DFT results

PBEsol predicts that BrC₂Sc₃ (P3̄m1, No. 164) (lattice parameters set to Sc₃C₂Cl values) has a min. optical phonon freq. at Γ (imag. as negative) of 101.0 cm⁻¹.
Experimentally, Mo3Ga (Pm-3n) has a volume of 15.06 Å³/atom (30 K, diffraction). PBE predicts that A15 Mo3Ga (Pm-3n) has an average volume per atom of 15.3 Å³ per atom.
PBEsol gives Mg₆S₄SeTe (P3m1, No. 156) an average volume per atom of 24.7 Å³ per atom.
PBE predicts that rhombohedral vanadium trioxide (spin-restricted) (remark: doubtful) has an average DOS within approximately ±0.4 eV of the Fermi level of 0.957 states/eV per atom.
r2SCAN+rVV10 predicts that MoSe₄Ta (P2/m, No. 10) (under 1.5 GPa pressure) has an average DOS within approximately ±0.2 eV of the Fermi level of 0.512 states/eV per atom.
LDA gives Sn5S3Se7 (P3m1) an average volume per atom of 23.8 Å³ per atom.
PBE gives Y2GeSnO7 (Cm) (-0.75% biaxial strain in the (010) plane) a unit cell dimension a of 6.864 Å, a cell parameter along the b axis of 9.518 Å, a lattice constant c of 5.238 Å, a ρ of 4.765 g/cm³, a ⟨dNN⟩ of 1.921 Å and a minimum first-shell coordination distance d_min of Ge of 1.748 Å.
PBEsol gives indium niobate (P4̄m2, No. 115) a unit cell dimension a of 3.504 Å, a lattice constant c of 5.449 Å, a ρ of 6.742 g/cm³ and a ⟨dNN⟩ of 2.019 Å.